Simulation summary

r2SCAN gives GdHf₁₆Ta(CN₂)₉N₁₈ (#143) (remark: the magnetic order is undecided) a total magnetic moment per atom of 0.11 Bohr magnetons per atom.
r2SCAN, against HSE06's band edges predicts that N on O's site in BaCu2O2 (I41/amd) has a depth ΔE of the deepest defect level from the closer of E_c and E_v of 1.13 eV and an acceptor transition level of the dopant relative to the valence-band maximum of 1.45 eV.
r2SCAN+U predicts that Ba₂CmMoO₆ (#2) has a ΔE_f of -2.97 eV/atom.
r2SCAN gives a (310) slab of Be₂Ga₂Al₄O₁₁ (#15) an ionisation energy of 6.52 eV.
r2SCAN+rVV10 predicts that Zn₂InAsSe₂ (#31) has a V/N of 24.3 Å³/atom.
r2SCAN gives a (111) slab of AcAl₂ (#227) an E_vac − E_F of 2.56 eV.
r2SCAN+rVV10 gives Ta₄Se₉ (#156) a V/N of 25.4 Å³/atom.
r2SCAN, with faces that a learned potential relaxed and DFT didn't predicts that NaFe₄As₂ (#136) has an energy of formation of a 5 nm nanocrystal based on surface slabs optimised with an ML potential instead of DFT of 0.031 eV/atom.
r2SCAN gives the (110) surface of BaSrNiWO6 (F-43m) an ionisation energy of 5.64 eV.
RPBE gives ZrRhSb (#62) (compare: structure) a volume calculated with the RPBE functional of 19.71 Å³/atom and a ΔE_f (RPBE) of -0.791 eV/atom.
r2SCAN+U gives Ho2Mn2O7 (Imm2) (remark: 4f moments left out; the magnetic order is undecided) a total magnetic moment per atom of 0.55 Bohr magnetons per atom. Experimentally, Ho2Mn2O7 (Fd-3m) has a saturation moment per atom of 1.218 μB (powder, 5 K, magnetization versus field).
r2SCAN+rVV10 predicts that the (101) surface of Ra2P2S6 (P-1) has a surface formation energy of 0.34 J/m^2.
HSE06 predicts that Na₂Ba₃HgAs₂S₂ (#164) has a calculated band gap of 1.53 eV.
r2SCAN gives Na₂Th₈(CN₂)₅N₈ (#166) a total magnetic moment per atom of 0.00 Bohr magnetons per atom.
r2SCAN+rVV10, with faces that a learned potential relaxed and DFT didn't gives CaF2 (Pnma) an energy of formation of a 5 nm nanocrystal based on surface slabs optimised with an ML potential instead of DFT of -4.195 eV/atom.
a hydrogen-like model (on r2SCAN's band mass) predicts that interstitial K in tetragonal BaTiO3 (P4mm) (remark: a hydrogen-like estimate) has a donor depth below E_c of 0.00 eV and a depth ΔE of the deepest defect level from the closer of E_c and E_v of 0.00 eV.
r2SCAN gives a (001) slab of orthorhombic ErP₅O₁₄ an energy of adsorption of H₂O at a metal or metalloid ion site of -1.24 eV, an energy of adsorption of NH₃ at a metal or metalloid ion site of -1.48 eV and an adsorption energy difference (H₂O minus NH₃) at a metal or metalloid cation site of 0.23 eV.
G0W0 with spin-orbit coupling predicts that β-SeO₂ has a calculated band gap of 5.91 eV.
HSE06 predicts that Li₁₀Mg(PO₄)₄ (#6) has a ΔE_f of -2.51 eV/atom.
HSE06 predicts that 2H-WSeS (#186) has a calculated E_g^dir of 2.11 eV and a calculated band gap with SOC of 1.37 eV. Experiment gives WSeS (P3m1) an optical gap of 1.84 eV (film, 1 layer, photoluminescence band centre). Experiment gives WSeS (alloy, P63/mmc) an optical gap of 1.77 eV (1 layer, micro-photoluminescence peak).
r2SCAN gives the (0001) surface of NiPt3Al6 (P-3m1) (no spin) an E_vac − E_F of 4.21 eV.
r2SCAN+U gives LiCuO₂ (#11) a V/N of 9.4 Å³/atom.
DD-r2SCANH with spin-orbit coupling gives LiY₂CuSe₄ (#26) an offset of the lowest direct gap above the band gap computed with DD-r²SCANH of 0.00 eV.
r2SCAN predicts that Rb2CdO2 (Pbcn) has a total magnetic moment per atom of 0.00 Bohr magnetons per atom.
r2SCAN predicts that Ho2Co2Al (Immm) has a V/N of 18.2 Å³/atom.
r2SCAN predicts that Tl₂UO₄ (#139) has an area-weighted mean surface energy from the Wulff construction of 0.25 J/m^2, an area fraction of the dominant facet family in the Wulff shape of 65 %, a flatness of the crystal's equilibrium form of 4.1, an elongation of the equilibrium crystal shape of 1, a Wulff crystal sphericity of 0.67 and a formation energy of a 5-nanometer particle of -2.207 eV/atom.
r2SCAN gives Ba3Si4S (I4/mcm) a total magnetic moment per atom of 0.00 Bohr magnetons per atom.
RPBE gives the (010) surface of Mg3Co2Ga7 (C2/c) (remark: on (010), next to Co, Ga and Mg) a dissociation barrier of adsorbed N₂ (RPBE) of 2.22 eV, a RPBE energy barrier for dissociative chemisorption of N₂(g) of 2.11 eV, a RPBE energy of N₂ fragments coadsorbed on neighboring sites of 1.03 eV and a RPBE transition-state energy for N₂ dissociation of 2.11 eV.
r2SCAN gives Mg2RuRh (I4/mmm) a largest atomic magnetic moment of 0.94 Bohr magnetons, a magnetisation μ_0M of 0.23 T, a magnitude of the spin polarisation P at the Fermi energy of 46 % and an E(lowest non-FM order) − E(FM) of 7 meV per magnetic atom.
r2SCAN+rVV10 gives Hg₇SnAs₄I₆ (#198) a total magnetic moment per atom of 0.00 Bohr magnetons per atom.
G0W0 from r2SCAN (with r2SCAN's spin-orbit coupling added) predicts that InSb₂Se (#2) has a calculated smallest direct gap from G0W0 with spin-orbit coupling of 1.15 eV and a calculated energy difference between the lowest direct and fundamental quasiparticle gaps (G₀W₀ including spin–orbit coupling) of 0.19 eV.
r2SCAN gives a (10-14) slab of ScThN₂ (#166) a surface formation energy of 1.01 J/m^2.